According to LDA, ilmenite CdSnO3 has a me* of 0.16 m_0.
At the AM05 level, CsRb (P4/mmm) (-1.2% biaxial strain in the (001) plane) shows a DOS within ~0.2 eV of EF of 1.024 states/eV per atom and an average band velocity magnitude at EF of 4.725 10⁵ m/s.
At the PBE+D3(BJ) level, Hf2ZrSnS8 (#10) (+1.2% equibiaxial strain in (001)) shows a lattice parameter a of 6.380 Å, a unit-cell parameter b of 3.666 Å, a c-axis lattice parameter of 11.47 Å, a mass density of 5.098 g cm⁻³, a mean NN distance of 2.557 Å and a shortest Hf–neighbor distance in the first coordination shell of 2.553 Å.
According to PET-OMAD-S (machine-learned potential), Ba4BiAs (#63) (+0.75% equibiaxial strain in (100)) has a cell volume per atom of 40 Å³/atom.
According to PBEsol, YMnCo (#74) (-1% equibiaxial strain in (001)) has a computed electronic band gap of 0.0 eV.
According to PBEsol, CdZnAl4O8 (Cm) (remark: doubtful) has a hole conductivity effective mass (directional harmonic mean) of 2.626 m_0.
According to PBEsol, MoCo2 (Fd-3m) has an elastic constant C44 of 148.3 GPa, a maximum site-projected spin moment of 0.529 μ_B, a Voigt-Reuss-Hill Poisson ratio ν_VRH of 0.282, a longitudinal wave velocity of the polycrystalline aggregate of 6.689 km s⁻¹, a polycrystalline transverse sound velocity of 3.686 km s⁻¹ and a θD from elastic constants of 539.9 K.
At the PBEsol level, Pb3NAs (#62) shows a cell volume per atom of 23 Å³/atom.
At the PBEsol level, Sr3HfTiO7 (#107) (-1.5% axial strain in the [001] direction) shows a computed electronic band gap of 1.8 eV.
According to MACE-MPA-0 (machine-learned potential), Ag3Cu3Sn2 (#25) (-2% equibiaxial strain in (001)) has a cell volume per atom of 17 Å³/atom.
According to PBE+D3(BJ), In4Te2SeS (#156) has a cell volume per atom of 31 Å³/atom.
At the PBE level, Ga3AlO6 (#8) (-3.6% strain along [010], no Poisson relaxation) shows a me* of 0.28 m_0.
According to PBEsol, Pt2Si (Pnma) (on the lattice of Ni2Si) has a mean NN distance of 2.271 Å and a mean bond length between the Pt site and its 13 nearest neighbours of 2.528 Å.
At the PET-OMat-S (machine-learned potential) level, TiWAl6 (C2/m) shows a lowest zone-centre optic mode frequency (negative when imaginary) of 147.9 cm^-1.
At the LAK level, PbSnO3 (Amm2) shows a cell volume per atom of 14 Å³/atom. When PbSnO3 (Fd-3m) is measured, the volume is 15.39 Å³/atom (diffraction).
At the mBJ level, MgCd2ZnS4 (P3m1) (+2% uniaxial strain along [1-100]) shows a me* of 0.29 m_0.
At the PBE0+D3(BJ) level, YAlGa6N8 (#12) shows a computed lowest direct band-gap energy E_dir of 2.299 eV.
At the PBEsol level, CsRbFe4As4 (#65) (-1.2% equibiaxial strain in (100)) shows a density of states at the Fermi level of 0.898 states/eV per atom, a spin polarisation in the vicinity of the Fermi level of -69.78 % and a maximum site-projected spin moment of 0.906 μ_B.
According to PET-OMat-S (machine-learned potential), GaNb2AsS4 (#164) (remark: without LO-TO splitting) has a highest Γ-point phonon frequency of 423 cm^-1.
At the HSE06 level, In7PAs6 (#146) shows a computed electronic band gap of 0.6 eV.
According to PBE+D3(BJ), Nb2O3Se (P3m1) (-3% biaxial strain in the (0001) plane) has a lattice parameter a of 2.973 Å, a c-axis lattice parameter of 10.59 Å, a mass density of 6.410 g cm⁻³, a mean NN distance of 2.150 Å, a shortest O–neighbor distance in the first coordination shell of 2.034 Å and a longest center-to-vertex distance in the O coordination polyhedron of 2.369 Å.
At the vdW-DF-cx level, WMoO6 (#99) shows a lowest zone-centre optic mode frequency (negative when imaginary) of -126.6 cm^-1.
At the r2SCAN level, Ta4WC5 (#166) (+1.5% equibiaxial strain in (0001)) shows a cell volume per atom of 11 Å³/atom.
At the LDA level, Ni2CuSn (Fm-3m) shows a DOS within ~0.2 eV of EF of 0.524 states/eV per atom and an average band velocity magnitude at EF of 6.420 10⁵ m/s.
At the PBEsol level, alpha-CsSb shows a cell volume per atom of 46 Å³/atom. In experiments on CsSb (P212121), the volume is 46.16 Å³/atom (diffraction).
At the PBEsol level, Be3ZnO4 (#6) shows a lattice parameter a of 4.620 Å, a unit-cell parameter b of 2.794 Å, a c-axis lattice parameter of 4.981 Å, a mass density of 4.039 g cm⁻³, a mean NN distance of 1.677 Å and a conventional unit-cell parameter β of 90.19 deg.
At the PBEsol level, Cs4MnNi3F12 (#166) shows a computed electronic band gap of 0.7 eV.
According to PBEsol, Lu2SbBi (R-3m) has a cell volume per atom of 28 Å³/atom.
According to PET-OMat-S (machine-learned potential), CdHgSe2 (R3m) has an elastic constant C44 of 12.52 GPa, a Voigt-Reuss-Hill Poisson ratio ν_VRH of 0.348, a longitudinal wave velocity of the polycrystalline aggregate of 3.100 km s⁻¹, a polycrystalline transverse sound velocity of 1.498 km s⁻¹ and a θD from elastic constants of 160.7 K.
According to PBE, PtPb (#194) (remark: doubtful) has an average band velocity magnitude at EF of 7.429 10⁵ m/s.
According to MACE-MPA-0 (machine-learned potential), SrPbTi2O6 (#225) (+2% equibiaxial strain in (001)) has a strain-induced change in total energy of 9.272 meV atom⁻¹ and a mean biaxial stress (tension positive) of 5.782 GPa.
At the rev-vdW-DF2 level, BePbSSe (P3m1) shows a mass density of 5.599 g cm⁻³, a mean NN distance of 2.338 Å, a lattice parameter a of 3.784 Å, a c-axis lattice parameter of 7.827 Å and a mean bond length between the Be site and its 4 nearest neighbours of 2.249 Å.